When wurtzite ZnS [P63mc] is calculated with r²SCAN (remark: without LO-TO splitting), the top zone-centre optical mode is 340 cm^-1. In experiments on ZnS (F-43m), the highest zone-centre phonon is 277 cm⁻¹ (Raman scattering at room temperature). When HfSi [Cmmm] (on the lattice of TiSi) is calculated with MACE-MPA-0 (machine-learned potential) (remark: without LO-TO splitting), the top zone-centre optical mode is 422 cm^-1. We ran SevenNet-0+D3(BJ) (machine-learned potential) on monoclinic InAlO<sub>3</sub> [C2/m] (remark: without LO-TO splitting) and found that its top zone-centre optical mode is 760 cm^-1. When orthorhombic HfSiO<sub>4</sub> (hafnium orthosilicate) [Cmmm] is calculated with PBE (remark: without LO-TO splitting), the top zone-centre optical mode is 832 cm^-1. Experimentally, HfSiO4 (I41/amd) has a highest zone-centre phonon of 1018 cm⁻¹ (Raman spectroscopy). When cubic Pb<sub>4</sub>TeSe<sub>3</sub> [Pm-3m] is calculated with PBE (remark: without LO-TO splitting), the top zone-centre optical mode is 95 cm^-1. When Ru2Co3Zn5 [P-6m2] is calculated with SevenNet-0 (machine-learned potential) (remark: without LO-TO splitting), the top zone-centre optical mode is 291 cm^-1. When hexagonal Ba<sub>2</sub>AgAuBi<sub>2</sub> [P-6m2] is calculated with PET-OMat-S (machine-learned potential) (remark: without LO-TO splitting), the top zone-centre optical mode is 117 cm^-1. When TiW [P21/m] (+1.5% biaxial strain in the (001) plane, other dimensions held) is calculated with PET-MAD-S 1.6 (machine-learned potential) (remark: without LO-TO splitting), the top zone-centre optical mode is 245 cm^-1. We ran GFN1-xTB (tight binding) on tetragonal CoNiSi<sub>4</sub> [P4/mmm] (+1% biaxial strain parallel to (001)) (remark: without LO-TO splitting) and found that its top zone-centre optical mode is 348 cm^-1. When B4N3P [P-6m2] is calculated with PBE+D3(BJ) (remark: without LO-TO splitting), the top zone-centre optical mode is 1660 cm^-1. We ran revPBE+D3(BJ)-ATM on trigonal ScInN<sub>2</sub> [P3m1] (-1% biaxial strain parallel to (0001)) (remark: without LO-TO splitting) and found that its top zone-centre optical mode is 575 cm^-1. We ran PET-OMat-S (machine-learned potential) on rhombohedral TaSiC<sub>2</sub> [R3m] (remark: without LO-TO splitting) and found that its top zone-centre optical mode is 721 cm^-1. When orthorhombic Y<sub>2</sub>PF<sub>3</sub> [Cmmm] (at a pressure of 6 GPa) is calculated with r²SCAN (remark: without LO-TO splitting), the top zone-centre optical mode is 581 cm^-1. When cubic Cs<sub>2</sub>HgSe [Fm-3m] is calculated with vdW-DF-C09 (remark: without LO-TO splitting), the top zone-centre optical mode is 100 cm^-1. When CsSnI<sub>2</sub>Br perovskite [P4/mmm] (-1.5% axial strain in the [100] direction) is calculated with PBEsol (remark: without LO-TO splitting), the top zone-centre optical mode is 72 cm^-1. We ran SevenNet-0 (machine-learned potential) on orthorhombic ScNbO<sub>4</sub> (scandium orthoniobate) [Cmmm] (remark: without LO-TO splitting) and found that its top zone-centre optical mode is 743 cm^-1. We ran PBEsol on CuAu-ordered Ga<sub>2</sub>PAs (+0.5% axial strain in the [001] direction) (remark: without LO-TO splitting) and found that its top zone-centre optical mode is 342 cm^-1. We ran MACE-MPA-0 (machine-learned potential) on orthorhombic Fe<sub>3</sub>Co<sub>2</sub>Ni<sub>7</sub> [Pmmm] (remark: without LO-TO splitting) and found that its top zone-centre optical mode is 262 cm^-1. When trigonal Zr<sub>2</sub>N<sub>2</sub>S [P-3m1] (+2.4% biaxial strain parallel to (11-20)) is calculated with PET-OMat-S+D3(BJ) (machine-learned potential) (remark: without LO-TO splitting), the top zone-centre optical mode is 577 cm^-1. We ran EAM (force field) on orthorhombic ZrCuAl<sub>4</sub> [Cmme] (remark: doubtful: it relaxed to a cell whose proportions differ from the given one's by over 8%; without LO-TO splitting) and found that its top zone-centre optical mode is 296 cm^-1. When tetragonal YSc<sub>2</sub>InN<sub>4</sub> [I-4m2] is calculated with PET-OMAD-S+D3(BJ) (machine-learned potential) (remark: without LO-TO splitting), the top zone-centre optical mode is 532 cm^-1. When NiCo2CuAl2 [P-4m2] is calculated with PET-OMat-S (machine-learned potential) (remark: without LO-TO splitting), the top zone-centre optical mode is 398 cm^-1. When ZrC [Fm-3m] (on the lattice of TiC) is calculated with CHGNet 0.3.0 (machine-learned potential) (remark: without LO-TO splitting), the top zone-centre optical mode is 482 cm^-1. When rhombohedral Na<sub>2</sub>TaNbO<sub>6</sub> [R3] (ε<sub>biax</sub> = +1.5% in the (0001) plane, all other strains zero) is calculated with PET-OMat-S (machine-learned potential) (remark: without LO-TO splitting), the top zone-centre optical mode is 747 cm^-1.